Computed values

delta-tungsten carbide
functional: r2SCAN
atomic volume: 10 Å³/atom
experiment: volume = 10.38 Å³/atom (diffraction)

B3NP2 (space group No. 44), -1.5% [010] uniaxial strain
functional: LDA
atomic volume: 9 Å³/atom

MgScCo4 (space group F-43m)
functional: PBEsol
atomic volume: 13 Å³/atom

TaPd5 (space group No. 65)
functional: WC
atomic volume: 15 Å³/atom

Ti4Ta4SiGe3 (space group No. 38), (100) in-plane biaxial strain of -1.2%
functional: HSE03
atomic volume: 17 Å³/atom

CuAsS (space group No. 164), (10-10) in-plane biaxial strain of -0.8%
functional: r²SCAN+SOC
atomic volume: 19 Å³/atom
experiment: unstrained CuAsS (Pnma): volume = 19.37 Å³/atom (diffraction)

Cu2ZnSnSe3Te (space group No. 8), (001) in-plane biaxial strain of -1.2%
functional: PBEsol
atomic volume: 24 Å³/atom

In2Te (space group No. 164)
functional: MACE-MPA-0 (machine-learned potential)
atomic volume: 32 Å³/atom

In2Ga2N3As (space group No. 25), (010) in-plane biaxial strain of +2.4%
functional: PBEsol
atomic volume: 16 Å³/atom

indium dibromide (InBr2) (space group No. 12)
functional: r²SCAN+D3(BJ)
atomic volume: 35 Å³/atom

rhodium trifluoride (RhF3) (space group No. 167)
functional: LDA
atomic volume: 11 Å³/atom
experiment: volume = 11.64 Å³/atom (diffraction)

BaSr2CaSe4 (space group No. 65)
functional: HSE06
atomic volume: 31 Å³/atom